DFT results

r2SCAN gives Ca3AlP3 (calcium aluminum phosphide) in Cmce an average volume per atom of 23.4 A^3/atom.
r²SCAN+rVV10 predicts that PbSnO2 (lead tin oxide) in P4mm has an average volume per atom of 18.4 A^3/atom.
r²SCAN+rVV10 gives Na3LuI6 (sodium lutetium iodide) in C2 an average volume per atom of 36.9 A^3/atom.
PBE gives Ta2RuPtSn2 intermetallic in P-4m2 an average volume per atom of 20.2 A^3/atom.
r²SCANh gives ScAlCO in P63mc an average volume per atom of 11.5 A^3/atom. As measured, ScAlCO (R-3m) has a volume of 11.55 Å³/atom (293 K, diffraction).
r2SCAN gives SrCa2Ti2O7 (strontium calcium titanium oxide) in I4/mmm an average volume per atom of 12.2 A^3/atom.
r2SCAN gives Ba3GeO5 in P4/ncc an average volume per atom of 17.5 A^3/atom.
vdW-DF-cx gives α-ZrNCl in Pmmn an average volume per atom of 20.1 A^3/atom. Measurements on ZrNCl (R-3m) find a volume of 17.29 Å³/atom (diffraction).